Simulation summary

r²SCAN predicts that sodium thallium yttrium chloride (NaTl₂YCl₆) in I4/m has a mean atomic volume of 28.7 Å^3/atom.
r²SCAN gives calcium gallium silicide (CaGaSi) in I4₁md a mean atomic volume of 21.1 Å^3/atom.
Experiment gives ThRh2 (P63/mmc) a volume of 18.09 Å³/atom (diffraction). r²SCAN gives the Th-Rh compound ThRh₂ in P6₃/mmc a mean atomic volume of 18.9 Å^3/atom.
PBE predicts that the La-Tl compound La₂Tl in P6₃/mmc has a mean atomic volume of 33.1 Å^3/atom.
r²SCAN predicts that the Ba-Pd-Hg compound BaPdHg in P6₃/mmc has a mean atomic volume of 28.9 Å^3/atom.
r²SCAN gives W₃ReSiP₅ in Cm a mean atomic volume of 15.2 Å^3/atom.
In the lab, K2MoO4 (C2/m) shows a volume of 18.21 Å³/atom (diffraction). r²SCAN predicts that potassium molybdenum oxide (K₂MoO₄) in Pna2₁ has a mean atomic volume of 18.6 Å^3/atom.
r²SCAN predicts that barium lanthanum gadolinium oxide (Ba₃La₂Gd₂O₉) in R3 has a mean atomic volume of 18.7 Å^3/atom.